At the PBE0 level, rock-salt KCl (lattice parameters set to TlCl values) shows a computed band gap of 7.2 eV. In the lab, unstrained KCl (rock-salt, Fm-3m) shows a band gap of 8.5 eV (approximate).

According to PBEsol, InGa3Sb4 (space group #160) has an E_form of -0.1 eV per atom.

At the r2SCAN50 level, LiGaSe2 (space group #115) shows a computed lowest direct bandgap of 5.026 eV. As measured, LiGaSe2 (Pna21) has a band gap of 3.66 eV (at 80 K, from the optical absorption edge, on a single crystal).

According to vdW-DF3-opt2, TaBiO5 (space group #85) has a computed band gap of 0.4 eV.

At the optPBE-vdW level, PtSSe (space group C2/m) (+1.2% biaxial strain in the (100) plane) shows a frequency of the lowest Γ-point optical mode (negative values denote imaginary frequencies) of 92.59 cm^-1.

At the MACE-MPA-0 (machine-learned potential) level, CaScCu2Ge2 (space group #164) shows a frequency of the lowest Γ-point optical mode (negative values denote imaginary frequencies) of 56.93 cm^-1.

At the PET-MAD-S 1.6 (machine-learned potential) level, AuCd-type MoPt (under uniaxial strain of +1% in the [001] direction, other dimensions fixed) (remark: without LO-TO splitting) shows a top zone-centre optical mode of 208 cm^-1.

According to HSE06, Na2Li2SnO4 (space group C2/m) (+3% uniaxial strain along [100], other dimensions held) has a computed band gap of 3.7 eV.

According to mBEEF, NiAl3 (space group #63) (remark: doubtful: it relaxed to a cell whose proportions differ from the given one's by over 8%) has a V/N of 14 A^3/atom.

At the HSE06 level, Tl3CO3F (space group #176) shows a V/N of 20 A^3/atom. In experiments on Tl3CO3F (P21/m), the volume is 18.27 Å³/atom (diffraction).

According to PBEsol, NaLaHfO4 (space group #129) has a computed band gap of 3.3 eV.

According to PBEsol, SrMoF6 (space group #149) (remark: without LO-TO splitting) has a top zone-centre optical mode of 610 cm^-1.

At the LDA level, La4Pb3GeO4 (space group I4mm) shows a computed band gap of 0.0 eV.

According to r²SCAN, InGa4P2Sb3 (space group R3m) (at 1 GPa) has a frequency of the lowest Γ-point optical mode (negative values denote imaginary frequencies) of 34.88 cm^-1.

At the PBEsol level, AgLa (space group Pm-3m) (on the lattice of MgLa) shows an average distance from each atom to its closest neighbor of 3.382 Å and an average distance from the Ag site to its 8 nearest neighbors of 3.382 Å.

At the PBEsol level, MgHgZnSe3 (space group #8) shows an E_form of -0.7 eV per atom.

At the HSE12 level, CoPt2Cu (space group C2/m) shows a V/N of 14 A^3/atom.

According to r²SCAN, HfNbInC (space group #164) has a computed band gap of 0.0 eV.

According to PBEsol, ScBiO4 (space group Cmmm) has a K0 of 159 GPa.

At the PBEsol level, Sn5Ge2Si3 (space group #160) shows an E_form of 0.2 eV per atom.

At the MACE-MPA-0 (machine-learned potential) level, YSc2InN4 (space group P4/mmm) shows a V/N of 13 A^3/atom.

At the HSE06 level, body-centered cubic Nb (+0.75% uniaxial deformation along [001]) shows a DOS near EF (about ±0.2 eV) of 1.247 states/eV per atom and an average vF of 6.728 10⁵ m/s.

At the RPA@r2SCAN level, HfTaPt4 (space group Cmmm) (remark: doubtful: the cell and its end members may not have kept one structure) shows an energy relative to the composition-weighted average of HfPt2 and TaPt2 in their I4/mmm forms of -10.01 meV per atom.

At the AM05 level, Zr2VAl3 (space group R-3m) (remark: doubtful: it includes the strain energy of another functional's geometry) shows an E_form of -0.4 eV per atom.

At the PBEsol level, AgCuF6 (space group #148) shows a K0 of 25 GPa.

At the MS0 level, SrTaNO2 (space group P4mm) shows an electron band mass of 0.52 m0.

According to r2SCAN+D3(BJ)-ATM, In5P2As2Sb (space group #8) (-0.8% uniaxial deformation along [100]) has a computed band gap of 0.3 eV.

At the HSE06 level, MnPtS4 (space group #2) shows a total magnetic moment per atom of 0.0 μB per atom.

According to HSE06, L10 MnPd (biaxial ε∥ = -0.5%, (001) plane) has a V/N of 15 A^3/atom. When unstrained MnPd (P4/mmm) is measured, the volume is 14.84 Å³/atom (diffraction).

At the PBEsol level, W3Al4 (space group #139) shows a K0 of 176 GPa.

According to PBEsol, CdCu (space group #187) has a second-order elastic constant C13 of 82.04 GPa, a second-order elastic constant C33 of 188.1 GPa, a second-order elastic constant C44 of 46.13 GPa, a Poisson's ratio from the Hill-averaged bulk and shear moduli of 0.360, a longitudinal wave speed cL in a polycrystal of 3.991 km/s and a transverse elastic wave velocity in the polycrystal of 1.866 km/s.

According to SevenNet-0 (machine-learned potential), Hf2TiRu3Fe3Si3 (space group Imm2) has a K0 of 202 GPa.